Computed values

1. PtSeTe in P3m1, #156: rev-vdW-DF2 atomic volume 22.7 Å^3/atom
2. Ni₁₂In₂AlGa in I4/mmm, #139, under biaxial strain of -0.8% in the (001) plane: PET-OMat-S (machine-learned potential) atomic volume 12.1 Å^3/atom
3. KBe₄As₃ in P4/mmm, #123: optPBE-vdW atomic volume 17.8 Å^3/atom
4. C₂H₂N₂S₂ in Pbca, #61, at 4.5 GPa: LDA atomic volume 10.8 Å^3/atom [measured: C2H2N2S2 (Pbca) at ambient pressure: volume 14.53 Å³/atom (296 K, diffraction)]
5. NbVPd₁₀ in C2/m, #12: BEEF-vdW atomic volume 15.6 Å^3/atom
6. Mg₂Ga in P6̄2c, #190, at 4 GPa: OFR2 atomic volume 18.0 Å^3/atom [measured: Mg2Ga (P-62c) at ambient pressure: volume 20.15 Å³/atom (diffraction)]
7. HgCdSTe in R3m, #160, under biaxial strain of +1% in the (0001) plane: Stillinger-Weber (force field) atomic volume 29.5 Å^3/atom
8. Ta₈Ru₃Cu in P4/mmm, #123: MACE-MPA-0 (machine-learned potential) atomic volume 16.5 Å^3/atom
9. HfNb₃In₂ in P1, #1: PBEsol atomic volume 19.2 Å^3/atom
10. La₂Pd₂Al in Fdd2, #43: PBEsol atomic volume 22.5 Å^3/atom
11. MgRuIn in Amm2, #38, under biaxial strain of -2.4% in the (001) plane: r2SCAN atomic volume 16.5 Å^3/atom
12. WP (tungsten monophosphide) in I4₁md, #109: r2SCAN+SOC atomic volume 14.5 Å^3/atom [measured: WP (Pnma): volume 14.39 Å³/atom (diffraction)]
13. Sc4SbTe3 in Fmmm: MACE-MPA-0 (machine-learned potential) atomic volume 25.7 Å^3/atom
14. LaPdSi₂ in Cmcm, #63, under biaxial strain of +1.5% in the (001) plane: HSE06 atomic volume 19.8 Å^3/atom
15. C₃H₅N₃O₈ in Cmc2₁, #36, under biaxial strain of -1% in the (001) plane: rVV10 atomic volume 9.9 Å^3/atom [measured: unstrained C3H5N3O8 (Cmc21): volume 10.48 Å³/atom (293 K, diffraction)]
16. Mo₅Ag₃ in C2/m, #12: PET-OMat-S (machine-learned potential) atomic volume 16.4 Å^3/atom
17. Cu₂NbVO₆ in R3, #146, [0001] axis strained uniaxially by -1.5%: PBEsol atomic volume 10.3 Å^3/atom
18. Cu₂ZnSiS₂Se₂ in P1, #1: PET-OMat-S (machine-learned potential) atomic volume 20.0 Å^3/atom
19. Mg₂GeSe₄ in Fd3̄m, #227, under biaxial strain of -0.75% in the (001) plane: r2SCAN atomic volume 22.8 Å^3/atom
20. ZnPtSn in F4̄3m, #216: SCAN+rVV10 atomic volume 18.9 Å^3/atom
21. Cs₂InBiBr₆ in Fm3̄m, #225, under biaxial strain of -2% in the (001) plane: PBEsol atomic volume 38.2 Å^3/atom
22. Fe₄Si₃Ge₃ in C222, #21, [001] axis strained uniaxially by +0.75%: CHGNet 0.3.0+D3(BJ) (machine-learned potential) atomic volume 12.6 Å^3/atom
23. Zr5Cu3 in P4/mmm: PBEsol atomic volume 18.2 Å^3/atom
24. TaNb2Mo8 in C2/m: r2SCAN+rVV10 atomic volume 16.1 Å^3/atom
25. Ni2CoAgIn2 in Amm2: PBEsol atomic volume 16.8 Å^3/atom
26. C6H8N2O2 in P21/c, at 2 GPa: r2SCAN+D3(BJ) atomic volume 7.6 Å^3/atom [measured: C6H8N2O2 (P21/c) at ambient pressure: volume 9.31 Å³/atom (293 K, diffraction)]
27. AlBiTe in Cmc21: PBEsol atomic volume 32.1 Å^3/atom
28. Zn₆Hg₂S₆TeSe in Imm2, #44: r2SCAN atomic volume 22.5 Å^3/atom
29. RbYbSe₂ in R3̄m, #166, under biaxial strain of -1% in the (0001) plane: r2SCAN (remark: doubtful: two programs disagree under PBEsol) atomic volume 29.2 Å^3/atom
30. LiLaO₂ in R3̄m, #166: sX-LDA atomic volume 13.4 Å^3/atom
31. Mo₂Co₃Ni₃ in P6̄m2, #187: PBEsol atomic volume 11.2 Å^3/atom
32. BaLi₄P₂ in Cmmm, #65: LDA atomic volume 19.4 Å^3/atom